Simulation summary

crystal & symmetry & system & theory & remark & highest optical phonon frequency at Γ [cm-1] & expt. \\
\hline
trigonal Nb$_2$TaC$_3$ & P$\bar{3}$m1, #164 & - & MACE-MPA-0 (machine-learned potential) & without LO-TO splitting & 626 & - \\
berndtite (tin(IV) sulfide) & P$\bar{3}$m1, #164 & -0.8% biaxial strain in the (0001) plane & PBE+D3(BJ) & without LO-TO splitting & 339 & unstrained SnS2 (P-3m1): highest zone-centre phonon 339 cm⁻¹ (single crystal, room-temperature far-infrared reflectivity) \\
tetragonal SnHfO$_4$ & I4$_1$md, #109 & - & DFT (PBE) & without LO-TO splitting & 746 & - \\
HfMoSi2 & Pmm2 & - & SevenNet-l3i5 (machine-learned potential) & doubtful: it relaxed to a cell whose proportions differ from the given one's by over 8%; without LO-TO splitting & 368 & - \\
orthorhombic In$_7$N$_2$P$_3$As$_2$ & Imm2, #44 & - & GFN1-xTB (tight binding) & without LO-TO splitting & 384 & - \\
WMoS2Se2 & P-6m2 & +2% uniaxial strain along [1-100], other dimensions held & PBE+D3(BJ) & without LO-TO splitting & 419 & - \\
rhombohedral Cd$_4$KP$_3$ & R$\bar{3}$m, #166 & - & PET-OMat-S (machine-learned potential) & without LO-TO splitting & 258 & - \\
monoclinic Co$_2$PAs$_2$Cl & P2$_1$, #4 & - & SevenNet-0 (machine-learned potential) & without LO-TO splitting & 356 & - \\
rhombohedral ThP$_2$C & R$\bar{3}$m, #166 & - & MACE-MPA-0 (machine-learned potential) & without LO-TO splitting & 991 & - \\
rhombohedral ZnGaScO$_4$ & R3m, #160 & - & PBEsol+D3(BJ) & without LO-TO splitting & 662 & - \\
tetragonal CuNb & P4/mmm, #123 & - & PET-OMAD-S (machine-learned potential) & without LO-TO splitting & 235 & - \\
CuGaO2 & R3m & - & SevenNet-l3i5 (machine-learned potential) & without LO-TO splitting & 564 & CuGaO2 (rhombohedral delafossite, R-3m): highest zone-centre phonon 729 cm⁻¹ (Raman spectroscopy) \\